We ran HSE06 hybrid DFT on TlBe<sub>2</sub>(BO<sub>3</sub>)F<sub>2</sub> [No. 155] and found that its calculated smallest direct gap is 6.40 eV.
We ran HSEsol on TlGaSe<sub>2</sub> (thallium gallium diselenide) [No. 140] and found that its calculated smallest direct gap is 0.79 eV and its density is 7.06 g cm⁻³. In experiments on it, the density is 6.72 g/cm³ (TlSe type, high-pressure form II, directly measured density).
When ThHg<sub>2</sub> [No. 194] is calculated with r2SCAN meta-GGA, the atomic volume is 25.9 Å³ per atom. When it is measured, the volume is 25.12 Å³/atom (diffraction).
When COS (carbonyl sulfide) [No. 160] is calculated with r2SCAN+D4, the density is 1.58 g cm⁻³ and the energy relative to competing phases is 158 meV per atom.
When PbPdF6 [R-3m] is calculated with HSE06 hybrid DFT, the magnetic moment is 0.00 μB per atom.
When AgTiF<sub>6</sub> [No. 2] is calculated with r2SCAN+U, the maximum magnetic moment on an individual atom is 0.62 μ_B, the μ<sub>0M</sub> is 0.00 T and the E(lowest non-FM order) − E(FM) is -5 meV per magnetic atom.
When SrCaMg<sub>2</sub>Si<sub>2</sub> [No. 26] is calculated with r2SCAN meta-GGA, the atomic volume is 24.0 Å³ per atom.
We ran HSE06 hybrid DFT on BeF<sub>2</sub> (beryllium fluoride) [No. 227] and found that its calculated smallest direct gap is 9.92 eV.
When NiBeAl [No. 62] is calculated with r2SCAN meta-GGA, the ΔH<sub>f</sub> is -0.40 eV atom⁻¹.
When KCo<sub>2</sub>S<sub>2</sub> [No. 139] is calculated with DFT (PBE), the magnetic moment is 0.38 μB per atom.
We ran r2SCAN meta-GGA on CaSnF6 [Cmcm] and found that its density is 2.76 g cm⁻³, its energy relative to competing phases is 40 meV per atom and its cohesive energy is 4.61 eV atom⁻¹.
When GaAl<sub>2</sub>N<sub>3</sub> [No. 8] is calculated with HSE06 hybrid DFT, the magnetic moment is 0.00 μB per atom.
We ran r2SCAN+U on K<sub>3</sub>MoF<sub>6</sub> (potassium hexafluoromolybdate(III)) [No. 225] (remark: the magnetic order is undecided) and found that its magnetic moment is 0.30 μB per atom.
We ran DFT (PBE) on PbF2 [Fddd] and found that its calculated E<sub>g</sub> is 3.34 eV. When PbF2 (cubic, Fm-3m) is measured, the band gap is 5.0 eV.
We ran r2SCAN meta-GGA on Mn<sub>2</sub>Ni<sub>4</sub>GaGe [No. 123] and found that its magnetic moment is 1.16 μB per atom.
We ran DFT (PBE) on TaOsIr<sub>2</sub> [No. 123] and found that its atomic volume is 15.1 Å³ per atom.
We ran DFT (PBE) on LuRuB<sub>4</sub> [No. 65] and found that its ΔH<sub>f</sub> is -0.63 eV atom⁻¹.
When TaMnCo2 [P4/mmm] is calculated with r2SCAN meta-GGA, the maximum magnetic moment on an individual atom is 3.57 μ_B, the μ<sub>0M</sub> is 1.31 T, the magnitude of the spin polarisation of the Fermi-level density of states is 70 % and the E(lowest non-FM order) − E(FM) is 13 meV per magnetic atom.
When LaBi (lanthanum bismuthide) [No. 225] (spin polarisation off) is calculated with r2SCAN meta-GGA, the atomic volume is 37.0 Å³ per atom.
We ran r2SCAN meta-GGA on Ca<sub>2</sub>CuOsO<sub>6</sub> [No. 14] and found that its ΔH<sub>f</sub> is -1.98 eV atom⁻¹.
We ran PBE0 on Li<sub>3</sub>CrH<sub>2</sub>O<sub>2</sub> [No. 65] and found that its ΔH<sub>f</sub> is -1.43 eV atom⁻¹.
We ran r2SCAN meta-GGA on LaInH [No. 123] and found that its ΔH<sub>f</sub> is -0.46 eV atom⁻¹.
When K<sub>2</sub>Be<sub>3</sub>SiAs<sub>4</sub> [No. 8] is calculated with r2SCAN meta-GGA, the high-frequency dielectric constant ε<sub>∞</sub> (r2SCAN) is 7.29.
We ran r2SCAN meta-GGA on Ca<sub>4</sub>Al<sub>2</sub>Si<sub>2</sub>O<sub>11</sub> [No. 5] and found that its density is 3.62 g cm⁻³, its energy relative to competing phases is 34 meV per atom and its cohesive energy is 6.24 eV atom⁻¹.